Tl2V4O10(TeO3) (P1) by hybrid DFT (HSE06) => calculated Eg (direct) 3.00 eV
K2HfCl6 (#225) by hybrid DFT (HSE06) => calculated Eg (direct) 5.33 eV
CsHgSO4 (#12) by hybrid DFT (HSE06) => calculated Eg (direct) 4.77 eV
BaLaAgCl6 (#143) by hybrid DFT (HSE06) => calculated Eg (direct) 5.44 eV
ZnGeSbP (#33) by hybrid DFT (HSE06) => calculated Eg (direct) 1.14 eV, calculated band gap with SOC 0.89 eV
RbBaAs (P-62m) by hybrid DFT (HSE06) => calculated Eg (direct) 0.98 eV
double perovskite Ca2TiSiO6 by hybrid DFT (HSE06) => calculated Eg (direct) 4.08 eV
LuGaSeS (#160) by hybrid DFT (HSE06) => calculated Eg (direct) 2.28 eV
sulvanite Cu3NbSe4 (P-43m) by hybrid DFT (HSE06) => calculated Eg (direct) 2.79 eV, mass density 5.27 g/cc [experiment: smallest direct gap = 2.45 eV (powder, optical absorption)]
BaCuScTe3 (#63) by HSE06+D3 => calculated Eg (direct) 1.18 eV, mass density 6.35 g/cc, formation energy ΔEcp relative to the most competing phases -32 meV/atom
SrH2 (#225) by hybrid DFT (HSE06) => calculated Eg (direct) 4.05 eV, calculated band gap with SOC 1.79 eV
RbTlO2 (#166) by hybrid DFT (HSE06) => calculated Eg (direct) 2.22 eV
KTlSe (#198) by DFT (r2SCAN) => calculated Eg (direct) 1.73 eV
KLa2CuSeS3 (#63) by hybrid DFT (HSE06) => calculated Eg (direct) 2.22 eV
TiGeO3 (#148) by hybrid DFT (HSE06) => calculated Eg (direct) 2.56 eV
Na3BN2 (#136) by hybrid DFT (HSE06) => calculated Eg (direct) 3.04 eV
MgPo (F-43m) by hybrid DFT (HSE06) => calculated Eg (direct) 1.88 eV
RbMn2AuAs2 (#139) by hybrid DFT (HSE06) => calculated Eg (direct) 1.24 eV
CaHF (#62) by hybrid DFT (HSE06) => calculated Eg (direct) 6.05 eV
RbFeCoH6 (#156) by hybrid DFT (HSE06) => calculated Eg (direct) 2.98 eV
PbSO3 (#160) by DFT (r2SCAN) => calculated Eg (direct) 3.04 eV
TiH2Se4 (#4) by r2SCAN+D4 => calculated Eg (direct) 0.39 eV
β-MgCl2 by hybrid DFT (HSE06) => calculated Eg (direct) 6.95 eV [experiment: MgCl2 (R-3m): band gap = 9.2 eV]
24R-SiC by hybrid DFT (HSE06) => calculated Eg (direct) 3.81 eV [experiment: SiC (3C, F-43m): smallest direct gap = 6.0 eV (298 K)]